Computed values

PBEsol, harmonic predicts that TiCaGeO5 (space group C2/c) has a lowest optical phonon at Γ (negative if imaginary) by PBEsol of -86 cm⁻¹, a highest phonon at Γ without the LO shift by PBEsol of 860 cm⁻¹, a lowest phonon among the waves that double the cell (negative if imaginary) by PBEsol of -83 cm⁻¹, a most imaginary phonon (negative, or 0 if there is none) by PBEsol of -86 cm⁻¹ and a top of the phonon spectrum by PBEsol of 866 cm⁻¹.

PBEsol, harmonic predicts that UPS (space group P4/nmm) has a lowest optical phonon at Γ (negative if imaginary) by PBEsol of 73 cm⁻¹, a highest phonon at Γ without the LO shift by PBEsol of 348 cm⁻¹, a lowest phonon among the waves that double the cell (negative if imaginary) by PBEsol of 18 cm⁻¹, a most imaginary phonon (negative, or 0 if there is none) by PBEsol of 0 cm⁻¹, a top of the phonon spectrum by PBEsol of 350 cm⁻¹ and a mean phonon frequency by PBEsol of 203 cm⁻¹.

PBEsol, harmonic predicts that AcBi2O4Cl (space group P4/mmm) has a lowest optical phonon at Γ (negative if imaginary) by PBEsol of 48 cm⁻¹, a highest phonon at Γ without the LO shift by PBEsol of 493 cm⁻¹, a lowest phonon among the waves that double the cell (negative if imaginary) by PBEsol of 9 cm⁻¹, a most imaginary phonon (negative, or 0 if there is none) by PBEsol of 0 cm⁻¹, a top of the phonon spectrum by PBEsol of 524 cm⁻¹ and a mean phonon frequency by PBEsol of 229 cm⁻¹.

In the lab, ZnCo2O4 (Fd-3m) shows a highest zone-centre phonon of 717.8 cm⁻¹ (film, resonance Raman). PBEsol, harmonic gives spinel zinc cobaltite a lowest optical phonon at Γ (negative if imaginary) by PBEsol of 176 cm⁻¹, a highest phonon at Γ without the LO shift by PBEsol of 698 cm⁻¹, a lowest phonon among the waves that double the cell (negative if imaginary) by PBEsol of 107 cm⁻¹, a most imaginary phonon (negative, or 0 if there is none) by PBEsol of 0 cm⁻¹, a top of the phonon spectrum by PBEsol of 698 cm⁻¹ and a mean phonon frequency by PBEsol of 424 cm⁻¹.

harmonic phonons (PBEsol, with r2SCAN's Born charges) predicts that Zn3K2CsAs3 (space group P63/mcm) (element: K) has a lowest optical phonon at Γ (negative if imaginary) by PBEsol of 35 cm⁻¹, a highest phonon at Γ without the LO shift by PBEsol of 251 cm⁻¹, a lowest phonon among the waves that double the cell (negative if imaginary) by PBEsol of 25 cm⁻¹, a most imaginary phonon (negative, or 0 if there is none) by PBEsol of 0 cm⁻¹, a top of the phonon spectrum by PBEsol of 266 cm⁻¹ and a mean phonon frequency by PBEsol of 123 cm⁻¹.

PBEsol, harmonic predicts that iron tetrapolyvanadate (space group P4/mmm) has a lowest optical phonon at Γ (negative if imaginary) by PBEsol of -29 cm⁻¹, a highest phonon at Γ without the LO shift by PBEsol of 953 cm⁻¹, a lowest phonon among the waves that double the cell (negative if imaginary) by PBEsol of -29 cm⁻¹, a most imaginary phonon (negative, or 0 if there is none) by PBEsol of -29 cm⁻¹ and a top of the phonon spectrum by PBEsol of 993 cm⁻¹.

PBEsol, harmonic gives SrLi2As2 (space group I4/mmm) a lowest optical phonon at Γ (negative if imaginary) by PBEsol of 72 cm⁻¹, a highest phonon at Γ without the LO shift by PBEsol of 391 cm⁻¹, a lowest phonon among the waves that double the cell (negative if imaginary) by PBEsol of 47 cm⁻¹, a most imaginary phonon (negative, or 0 if there is none) by PBEsol of 0 cm⁻¹, a top of the phonon spectrum by PBEsol of 402 cm⁻¹ and a mean phonon frequency by PBEsol of 211 cm⁻¹.

PBEsol, harmonic gives HgBaO2 (space group P63/mmc) a lowest optical phonon at Γ (negative if imaginary) by PBEsol of 22 cm⁻¹, a highest phonon at Γ without the LO shift by PBEsol of 718 cm⁻¹, a lowest phonon among the waves that double the cell (negative if imaginary) by PBEsol of 12 cm⁻¹, a most imaginary phonon (negative, or 0 if there is none) by PBEsol of 0 cm⁻¹, a top of the phonon spectrum by PBEsol of 718 cm⁻¹ and a mean phonon frequency by PBEsol of 225 cm⁻¹.

PBEsol, harmonic predicts that PdLi2H6 (space group Fm-3m) has a lowest optical phonon at Γ (negative if imaginary) by PBEsol of 203 cm⁻¹, a highest phonon at Γ without the LO shift by PBEsol of 1979 cm⁻¹, a lowest phonon among the waves that double the cell (negative if imaginary) by PBEsol of 74 cm⁻¹, a most imaginary phonon (negative, or 0 if there is none) by PBEsol of 0 cm⁻¹, a top of the phonon spectrum by PBEsol of 1983 cm⁻¹ and a mean phonon frequency by PBEsol of 756 cm⁻¹.

Experimentally, Al(OH)3 (gibbsite, P21/c) has a highest zone-centre phonon of 3620 cm⁻¹ (powder, infrared spectroscopy). PBEsol, harmonic gives Al(OH)3 (space group R3c) a lowest optical phonon at Γ (negative if imaginary) by PBEsol of 98 cm⁻¹, a highest phonon at Γ without the LO shift by PBEsol of 3396 cm⁻¹, a lowest phonon among the waves that double the cell (negative if imaginary) by PBEsol of 128 cm⁻¹, a most imaginary phonon (negative, or 0 if there is none) by PBEsol of 0 cm⁻¹, a top of the phonon spectrum by PBEsol of 3417 cm⁻¹ and a mean phonon frequency by PBEsol of 964 cm⁻¹.

PBEsol, harmonic gives HfMnH7 (space group R3m) a lowest optical phonon at Γ (negative if imaginary) by PBEsol of -296 cm⁻¹, a highest phonon at Γ without the LO shift by PBEsol of 1985 cm⁻¹, a lowest phonon among the waves that double the cell (negative if imaginary) by PBEsol of -367 cm⁻¹, a most imaginary phonon (negative, or 0 if there is none) by PBEsol of -367 cm⁻¹ and a top of the phonon spectrum by PBEsol of 1987 cm⁻¹.

PBEsol, harmonic predicts that zavaritskite (BiOF) (space group P4/nmm) (element: Bi) has a lowest optical phonon at Γ (negative if imaginary) by PBEsol of -23 cm⁻¹, a highest phonon at Γ without the LO shift by PBEsol of 520 cm⁻¹, a lowest phonon among the waves that double the cell (negative if imaginary) by PBEsol of -59 cm⁻¹, a most imaginary phonon (negative, or 0 if there is none) by PBEsol of -59 cm⁻¹ and a top of the phonon spectrum by PBEsol of 566 cm⁻¹.

PBEsol, harmonic gives Al3AgS5 (space group P1) a lowest optical phonon at Γ (negative if imaginary) by PBEsol of 70 cm⁻¹, a highest phonon at Γ without the LO shift by PBEsol of 483 cm⁻¹, a top of the phonon spectrum by PBEsol of 517 cm⁻¹, a mean phonon frequency by PBEsol of 256 cm⁻¹, a ratio of the lowest phonon gap's upper edge to its lower (1 if there is no gap) by PBEsol of 1.18 and a zero-point energy by PBEsol of 47.7 meV per atom.

PBEsol, harmonic predicts that OsSbAs (space group Pmn21) has a lowest optical phonon at Γ (negative if imaginary) by PBEsol of 100 cm⁻¹, a highest phonon at Γ without the LO shift by PBEsol of 288 cm⁻¹, a lowest phonon among the waves that double the cell (negative if imaginary) by PBEsol of 63 cm⁻¹, a most imaginary phonon (negative, or 0 if there is none) by PBEsol of 0 cm⁻¹, a top of the phonon spectrum by PBEsol of 296 cm⁻¹ and a mean phonon frequency by PBEsol of 175 cm⁻¹.

PBEsol, harmonic gives BaNbO2N (space group P4mm) a lowest optical phonon at Γ (negative if imaginary) by PBEsol of 130 cm⁻¹, a highest phonon at Γ without the LO shift by PBEsol of 750 cm⁻¹, a lowest phonon among the waves that double the cell (negative if imaginary) by PBEsol of 78 cm⁻¹, a most imaginary phonon (negative, or 0 if there is none) by PBEsol of 0 cm⁻¹, a top of the phonon spectrum by PBEsol of 919 cm⁻¹ and a mean phonon frequency by PBEsol of 313 cm⁻¹.

PBEsol, harmonic gives PbCs2F6 (space group Fm-3m) a lowest optical phonon at Γ (negative if imaginary) by PBEsol of -9 cm⁻¹, a highest phonon at Γ without the LO shift by PBEsol of 489 cm⁻¹, a lowest phonon among the waves that double the cell (negative if imaginary) by PBEsol of 20 cm⁻¹ and a top of the phonon spectrum by PBEsol of 492 cm⁻¹.